Task: estimate the PET-OMat-S (machine-learned potential) result for substitutional chlorine on the bromine site (next to 1 Bi) in cesium bismuth bromide perovskite (1 out of 18).
Answer: energy of substitution -0.5 eV

Q: What does GGA-PBEsol give for Mo substituting for Re in RbReO4 (I41/a) (1 in 8)?
A: The M_tot per cell is 1 μ_B and the largest on-site spin moment is 0.198 μ_B.

Task: estimate the MEAM (force field) result for CrCo3 (Pm-3m).
Answer: B0 204 GPa

Task: estimate the GGA-PBEsol result for substitutional indium on the gallium site in ScZn2Ga (P4/mmm) (1 out of 8).
Answer: electronic DOS in a window of about ±0.4 eV centered on the Fermi energy 0.549 states/eV per atom

As measured, TeO3 (R-3c) has a band gap of 3.25 eV (VF3-type rhombohedral (phase I, beta-TeO3), powder).
Task: estimate the HSE06 result for tellurium trioxide (R-3c).
Answer: theoretical maximum gap around the Fermi energy 2.865 eV and theoretical HOMO-LUMO energy gap ΔEHL 2.865 eV

Task: estimate the r²SCAN result for substitutional aluminum on the zinc site (3-fold site) in MgZn2WO6 (R3) (1 out of 8).
Answer: M_tot per cell 1 μ_B and largest on-site spin moment 0.173 μ_B

Task: estimate the r²SCAN result for substitutional chlorine on the carbon site in Ni6In2C (P4/mmm) (1 out of 4).
Answer: a 3.845 Å, unit-cell parameter c 7.533 Å, ⟨dNN⟩ (dopant site, 6-fold coordination) 2.312 Å and relative change in mean atomic volume 3.809 %

Task: estimate the PBEsol+U result for cesium uranate (I4/mmm).
Answer: atomic volume 20 A^3/atom

Task: estimate the r²SCAN result for a neutral vacant silicon site (site 1 of 3) in La2Pd3AlSi4 (P-4m2) (40-atom host supercell, chemical potentials taken from the elemental phases).
Answer: ΔEf 1.3 eV

Q: What does HISS give for LiScTi2O6 (R3)?
A: The theoretical maximum gap around the Fermi energy is 5.799 eV and the theoretical HOMO-LUMO energy gap ΔEHL is 5.799 eV.

Task: estimate the DD-RSH-CAM result for GaAl2As3 (Pm).
Answer: theoretical maximum gap around the Fermi energy 2.059 eV and theoretical HOMO-LUMO energy gap ΔEHL 2.059 eV

Task: estimate the HSE06 result for Sr2Ca4La (P3m1).
Answer: electronic DOS in a window of about ±0.2 eV centered on the Fermi energy 1.101 states/eV per atom

Task: estimate the r²SCAN+rVV10 result for the (010) surface of Cs2WO2F4 (C2/m) (12.3 Å slab).
Answer: electron affinity (EA) 3.0 eV

Q: What does r²SCAN+D3(BJ) give for the (100) surface of MgZn2S2Se (Imm2) (9.7 Å slab)?
A: The surface energy σ is 0.7 J/m2.

Task: estimate the r²SCAN+D3(BJ) result for a sheet of NbMoS3Se (Cm) (2 layers).
Answer: electronic DOS in a window of about ±0.2 eV centered on the Fermi energy 0.342 states/eV per atom, spin polarization near the Fermi level 29.36 % and largest on-site spin moment 0.220 μ_B

Q: What does r²SCAN+D3(BJ) give for an atomically thin sheet of MgPt3O8 (R-3m) (2-layer)?
A: The mean nearest-neighbor separation is 1.993 Å, the thickness excluding van der Waals radii is 6.247 Å and the average spacing between adjacent layers is 4.280 Å.

Task: estimate the PET-OMAD-S (machine-learned potential) result for the (001) surface of TaV2Si6 (C222) (12.8 Å slab).
Answer: surface energy σ 2.2 J/m2

Q: What does SOGGA give for Ti3Cu (P4/mmm)?
A: The theoretical band gap is 0.0 eV.

Q: What does HSE06 give for a neutral Y vacancy (next to 1 Ag, 12 Ni and 3 Y) in Y3Ni8Ag (Cm) (36-atom cell)?
A: The electronic DOS in a window of about ±0.4 eV centered on the Fermi energy is 0.581 states/eV per atom.

Task: estimate the HSEsol result for the (11-20) surface of CoPtNi3 (R3m) (3.9 Å slab) (remark: doubtful: it includes the strain energy of another functional's geometry).
Answer: surface energy σ 2.0 J/m2

Q: What does HSE06 give for Mg2Cu3P (P63/mmc) (remark: doubtful: it includes the strain energy of another functional's geometry)?
A: The ΔHf is -0.3 eV per atom.

Task: estimate the MACE-MPA-0 (machine-learned potential) result for FeW3B4 (Pc).
Answer: B0 327 GPa

Task: estimate the r²SCAN result for substitutional sulfur on the selenium site (site 1 of 2) in Sc5SbSe4 (C2/m) (1 out of 12).
Answer: electronic DOS in a window of about ±0.4 eV centered on the Fermi energy 0.548 states/eV per atom

Q: What does PET-OMat-S (machine-learned potential) give for the (001) surface of Ta5Mo2 (C2/m) (21.5 Å slab)?
A: The surface energy σ is 2.8 J/m2.